We ran DFT-r2SCAN on Zr2TiPtSi4 (Pm, monoclinic) (ε_biax = -3% in the (001) plane, all other strains zero) and found that its mean distance to the nearest neighbour is 2.448 Å, its shortest distance from Ti to its first shell of neighbours is 2.604 Å and its longest distance from Ti to its first shell of neighbours is 3.190 Å.

When PdNi3 (R-3m, rhombohedral) is calculated with WC (remark: doubtful: it includes the strain energy of another functional's geometry), the formation energy is 0.1 eV/atom.

When TiO2 (P42/mnm) at ambient pressure is measured, the volume is 10.41 Å³/atom (diffraction). When TiO2 (P42/nmc) (at 16 GPa) is calculated with GFN1-xTB (tight binding) (remark: doubtful: it relaxed to a cell whose proportions differ from the given one's by over 8%), the volume is 9 Å³/atom.

When Hf2ZrNbO8 (Pmm2, orthorhombic) (+1.6% (001) biaxial strain) is calculated with DFT-PBE, the calculated band gap is 0.0 eV.

When In2SeS (R3m) (-0.75% biaxial strain in the (0001) plane) is calculated with PET-OMAD-S+D3(BJ) (machine-learned potential), the energy relative to the unstrained cell is 0.732 meV/atom and the mean in-plane stress, positive in tension is -0.623 GPa.

Experimentally, LaAg (Pm-3m) has a C11 of 60.3 GPa (270 K, elastic constant measurement), a C12 of 43.2 GPa (270 K, elastic constant measurement) and a C44 of 20.9 GPa (270 K, elastic constant measurement). When LaAg (Pm-3m, cubic) is calculated with CHGNet 0.3.0 (machine-learned potential), the shear modulus (Hill average) is 5.94 GPa, the Young's modulus (Hill average) is 17.13 GPa, the elastic constant C11 is 54.32 GPa, the elastic constant C12 is 46.50 GPa, the elastic constant C44 is 7.86 GPa and the Poisson's ratio (Hill average) is 0.442.

We ran SevenNet-l3i5 (machine-learned potential) on Pb2NbRuO6 (P4/mmm, tetragonal) (remark: without LO-TO splitting) and found that its highest zone-center phonon is 693 cm-1.

When In5Al2N7 (C2, monoclinic) (+0.8% (001) biaxial strain) is calculated with rev-vdW-DF2, the electron effective mass is 0.08 m_e.

We ran PW91 on Sr2BiTaO6 (I4/m, tetragonal) and found that its calculated smallest direct gap is 2.659 eV.

We ran HSE06@PBE on PbCl2-type barium iodide and found that its calculated smallest direct gap is 4.166 eV.

We ran DFT-PBEsol on MnFe7 (Cmmm, orthorhombic) (+1% (010) biaxial strain) and found that its longest distance from Mn to its first shell of neighbours is 2.428 Å and its strain normal to the (010) plane is -0.820 %.

When InGaSbCl (P3m1) (at 3 GPa) is calculated with DFT-r2SCAN, the calculated band gap is 0.0 eV.

When PbSiAs2 (R3m, rhombohedral) is calculated with rVV10, the volume is 30 Å³/atom.

When 2H-copper indium oxide is calculated with DFT-HSE06, the calculated band gap is 1.7 eV.

We ran SevenNet-l3i5 (machine-learned potential) on GeSi5C6 (P3m1, trigonal) (-3% (0001) biaxial strain) and found that its lowest optical phonon at the zone centre (negative if imaginary) is 103.9 cm⁻¹.

We ran DFT-PBE on Er2CoC4 (Ibam, orthorhombic) and found that its lattice constant a is 7.426 Å, its lattice constant b is 9.486 Å and its lattice constant c is 5.011 Å.